Computed values

compound, space group, system, functional, remark, volume per atom [Å3/atom], measured
cubic double perovskite Sr₂CaWO₆, -, at 2 GPa, GGA-PBEsol, -, 14, "Sr2CaWO6 (P21/c) at ambient pressure: volume = 13.84 Å³/atom (293 K, diffraction)"
HfZr2TaO8, C222, -, MACE-MPA-0 (machine-learned potential), -, 14, -
H, Cmmm, -, PET-OMAD-S+D3(BJ) (machine-learned potential), doubtful: it relaxed to a cell whose proportions differ from the given one's by over 8%, 14, -
CuPt-ordered InGaSb₂, -, +1.2% uniaxial strain along [0001], SevenNet-0 (machine-learned potential), -, 33, -
trigonal Ti₄Al₂CN, #164, -3.6% biaxial strain in the (10-10) plane, PET-OMAD-S (machine-learned potential), -, 13, -
FeNiO2, P3m1, -2.4% biaxial strain in the (0001) plane, GGA-PBE, -, 9, -
monoclinic Hg₃Bi₂S₂Cl₈, #12, -, PBE+D3(BJ), -, 27, "volume = 26.40 Å³/atom (293 K, diffraction)"
tetragonal Pb₂HfTiO₆, #123, at 5 GPa, MACE-MPA-0 (machine-learned potential), -, 13, -